Calculated properties

| Crystal | Space group | System | observed | Method | Remark | Result |
|---|---|---|---|---|---|---|
| NiPdCoRu | Pmmm, No. 47 | - | - | r²SCAN | - | average DOS within approximately ±0.2 eV of the Fermi level 0.440 states/eV per atom; ⟨vF⟩ 4.916 10⁵ m/s; spin polarization near EF -28.85 %; highest spin magnetic moment among all atomic sites 2.255 Bohr magnetons |
| Ti3TaSi4 | Pmmm, No. 47 | - | - | GGA-PBEsol | - | average DOS within approximately ±0.2 eV of the Fermi level 0.557 states/eV per atom |
| Nb5VN3 | Cm | - | - | GGA-PBE | - | average DOS within approximately ±0.2 eV of the Fermi level 0.455 states/eV per atom |
| V3Te4 | C2/m, No. 12 | - | - | DFT-LDA | - | average DOS within approximately ±0.2 eV of the Fermi level 0.759 states/eV per atom; spin polarization near EF 10.52 %; highest spin magnetic moment among all atomic sites 1.746 Bohr magnetons |
| PtCrSe4 | P2/m, No. 10 | - | - | r²SCAN | - | average DOS within approximately ±0.2 eV of the Fermi level 0.387 states/eV per atom; spin polarization near EF 18.52 %; highest spin magnetic moment among all atomic sites 2.988 Bohr magnetons |
| MoReS4 | P-6m2 | - | - | r²SCAN | doubtful: the average over energy may be far from the value at the Fermi level itself, and can even change the other way | average DOS within approximately ±0.2 eV of the Fermi level 0.589 states/eV per atom |
| Sn2In3 | Fmmm, No. 69 | - | - | PBE+D3(BJ) | - | average DOS within approximately ±0.2 eV of the Fermi level 0.507 states/eV per atom |
| AgMo3 | Pm-3n, No. 223 | - | - | LDA (VWN) | - | average DOS within approximately ±0.2 eV of the Fermi level 0.750 states/eV per atom |
| Ni4FeMn3 | P4/mmm, No. 123 | -2% (001) biaxial strain | - | GGA-PBEsol | - | average DOS within approximately ±0.2 eV of the Fermi level 0.902 states/eV per atom; spin polarization near EF -18.06 %; highest spin magnetic moment among all atomic sites 3.338 Bohr magnetons; ΔE vs. the undeformed cell 1.718 meV/atom; average of the two in-plane principal stresses (tension taken as positive) -1.028 GPa |
| PtNi | P-6m2, No. 187 | - | Ni0.5Pt0.5 (alloy, Fm-3m): ordered moment = 0.28 μB (for Ni, magnetic diffuse neutron scattering) | DFT-LDA | - | average DOS within approximately ±0.2 eV of the Fermi level 1.733 states/eV per atom; ⟨vF⟩ 2.441 10⁵ m/s; spin polarization near EF -74.45 %; highest spin magnetic moment among all atomic sites 0.822 Bohr magnetons |
| Cd2TiMnO6 | P4/mmm | - | - | GGA-PBE | doubtful | average DOS within approximately ±0.2 eV of the Fermi level 0.085 states/eV per atom; spin polarization near EF 33.78 % |
| VSSe | P-6m2, No. 187 | +1% (0001) biaxial strain | - | DFT-LDA | - | average DOS within approximately ±0.2 eV of the Fermi level 0.727 states/eV per atom; spin polarization near EF -19.84 %; highest spin magnetic moment among all atomic sites 0.718 Bohr magnetons |
| NbTaC2 | P4/mmm | on the lattice of HfTaC2 | - | LDA+SOC | - | average DOS within approximately ±0.2 eV of the Fermi level 0.361 states/eV per atom; ⟨vF⟩ 8.042 10⁵ m/s |
| Ni3PdSi4 | Pm, No. 6 | +1.5% (001) biaxial strain | - | GGA-PBEsol | - | average DOS within approximately ±0.2 eV of the Fermi level 0.256 states/eV per atom; ΔE vs. the undeformed cell 5.005 meV/atom; average of the two in-plane principal stresses (tension taken as positive) 4.191 GPa |
| NiCo3Si4 | R3, No. 146 | +2.4% uniaxial deformation along [0001] | - | DFT-LDA | - | average DOS within approximately ±0.2 eV of the Fermi level 0.393 states/eV per atom; ΔE vs. the undeformed cell 5.700 meV/atom; uniaxial tensile stress (negative in compression) 7.242 GPa |
| PdPtGeSi | Pm | - | - | r²SCAN | - | average DOS within approximately ±0.2 eV of the Fermi level 0.245 states/eV per atom |
| Fe2STe | - | 2D slab | - | BLYP | - | average DOS within approximately ±0.2 eV of the Fermi level 0.784 states/eV per atom |
| TiMgSe3 | Cm, No. 8 | - | - | AM05 | - | average DOS within approximately ±0.2 eV of the Fermi level 0.136 states/eV per atom |
| InAgNi | P3m1, No. 156 | - | - | GGA-PBEsol | - | average DOS within approximately ±0.2 eV of the Fermi level 0.494 states/eV per atom |
| ZnPbTe2 | I4/mcm, No. 140 | - | - | GGA-PBEsol | - | average DOS within approximately ±0.2 eV of the Fermi level 0.502 states/eV per atom |
| Al2B2N3Sb | Amm2, No. 38 | - | - | GGA-PBEsol | - | average DOS within approximately ±0.2 eV of the Fermi level 0.170 states/eV per atom |
| CeTl3F6 | Fm-3m, No. 225 | at 1 GPa | - | GGA-PBEsol | - | average DOS within approximately ±0.2 eV of the Fermi level 0.473 states/eV per atom; spin polarization near EF 61.17 %; highest spin magnetic moment among all atomic sites 0.643 Bohr magnetons |
| Ti2W | I4/mmm, No. 139 | +1.5% biaxial strain parallel to (001), zero out-of-plane strain | - | GGA-PBEsol | - | average DOS within approximately ±0.2 eV of the Fermi level 1.747 states/eV per atom; ⟨vF⟩ 2.576 10⁵ m/s; ΔE vs. the undeformed cell 6.895 meV/atom; average of the two in-plane principal stresses (tension taken as positive) 5.039 GPa |
| NbSi3C2Ge2 | P3m1, No. 156 | - | - | rev-vdW-DF2 | - | average DOS within approximately ±0.2 eV of the Fermi level 0.374 states/eV per atom |